{"compound": "Cu5Sn2Te7", "space_group": "C2", "method": "DFT (r2SCAN)", "magnetization M [μB/atom]": 0.0}
{"compound": "strontium indium sulfide (SrIn2S4)", "space_group": "Imma, #74", "method": "DD-RSH-CAM with spin-orbit coupling", "computed electronic band gap [eV]": 1.4}
{"compound": "Ba2CuScO4", "space_group": "P4/mmm, #123", "system": "face: (0 0 1)", "method": "r²SCAN+U", "average surface energy of the equilibrium crystal shape [J m⁻²]": 0.94, "relative area of the most exposed facet family in the Wulff construction [%]": 46, "equilibrium crystal shape (ECS) flatness": 1, "elongation of the Wulff polyhedron": 1.19, "Wulff shape sphericity Ψ": 0.948, "formation energy of a 5 nm nanoparticle [eV per atom]": -2.745}
{"compound": "chalcopyrite LiInTe2", "space_group": "I-42d", "experimental value": "band gap = 1.46 eV (chalcopyrite)", "method": "hybrid DFT (HSE06)", "computed direct band gap [eV]": 2.32}
{"compound": "Ta2Nb5Mo4", "space_group": "C2/m, #12", "method": "DFT (r2SCAN)", "D_calc [g/cm3]": 10.74, "E_hull (compound itself excluded from the hull) [meV/atom]": 0, "crystal binding energy relative to isolated atoms [eV per atom]": 6.55, "electronic density of states at the Fermi level N(E_F) [per eV per atom]": 0.79}
{"compound": "TiMoN2", "space_group": "P63/mmc", "method": "DFT (r2SCAN)", "magnetization M [μB/atom]": 0.0}
{"compound": "Ag2CdGeTe3Se", "space_group": "Cm, #8", "system": "Cl in an interstitial position", "method": "r²SCAN+rVV10, against HSE06's band edges", "donor ionization energy [eV]": 0.36, "acceptor level above the VBM [eV]": 0.27, "min(E_T − E_V, E_C − E_T) for the deepest defect level [eV]": 0.27}
{"compound": "2H-tungsten disulphide (0001) surface", "experimental value": "WS2 (R3m): ionisation energy = 5.74 eV (film, 1 layer), electron affinity = 3.62 eV (film, 1 layer, inverse photoemission with UPS)", "method": "HSE06, as a correction to r²SCAN+rVV10", "HSE06-calculated ionization energy (IE) [eV]": 5.47, "electron affinity χ of the lowest-energy surface calculated with HSE06 [eV]": 3.94}